[GGA-PBEsol] HfWCN (P3m1), F substituting for C, 1 in 9 (remark: doubtful: it includes the strain energy of another functional's geometry): substitution energy = -0.60 eV
[WC] B2 RuAl(110) surface (Pm-3m), 12.6 Å thick (remark: doubtful: it includes the strain energy of another functional's geometry): surface energy = 2.53 J/m²
[MACE-MPA-0 (machine-learned potential)] Na2ZrMoO6 (R3): bulk modulus = 100 GPa
[GGA-PBEsol] hexagonal TiO2(10-11) surface (P6_222), 3.9 Å thick: ionization energy = 7.47 eV; vs measured: TiO2 (phase not stated): ionisation energy 7.3 eV
[revPBE+D3(BJ)] B1 LaTe(001) surface, 6.4 Å thick: density of states within about 0.2 eV of the Fermi level = 0.440 states/eV per atom
[HSE] rucklidgeite (PbBi2Te4), 2D sheet, thickness of 2 layers: calculated band gap = 1.08 eV; vs measured: PbBi2Te4 (R-3m): band gap 0.23 eV (an indirect gap, at 17 K, by angle-resolved photoemission, on a single crystal)
[GGA-PBE] CsCl-type RbBr (Pm-3m): volume = 37.1 Å³ per atom; vs measured: RbBr (Fm-3m): volume 40.65 Å³/atom (diffraction)
[GGA-PBEsol] orthorhombic La2YSe3 (Immm): density = 6.465 g/cm³, mean distance to the nearest neighbour = 2.915 Å, lattice constant a = 4.164 Å, lattice constant b = 5.928 Å, lattice constant c = 12.56 Å, mean distance from La to its 6 nearest neighbours = 2.989 Å